tetragonal YScV2O8 (I-4) ((001) biaxial strain, ε = +0.75%) was studied in MS-PBEl, where its atomic volume equals 12 Å³/atom.

monoclinic ordered Zr0.5Ti0.5Br4 (P2) was studied in r2SCAN+D3(BJ), where its atomic volume equals 31 Å³/atom.

Within MS0, cubic Be4IrGa (F-43m) is found to have an atomic volume of 9 Å³/atom.

Within DFT (r2SCAN), YScIn2N4 (P2/m) is found to have an atomic volume of 13 Å³/atom.

orthorhombic Ti2N2O (Cmc21) was studied in DFT-PBEsol, where its atomic volume equals 16 Å³/atom.

Within DFT (r2SCAN), tetragonal CoNiAl4 (P4/mmm) is found to have an atomic volume of 15 Å³/atom.

Within HSE06+D3, CS14 (R-3m) (at 4.5 GPa) is found to have an atomic volume of 21 Å³/atom. Experiment gives CS14 (R-3m) at ambient pressure a volume of 25.30 Å³/atom (diffraction).

Within DFT-PBEsol, cubic ordered VW0.5Mo0.5 (Fm-3m) is found to have an atomic volume of 14 Å³/atom.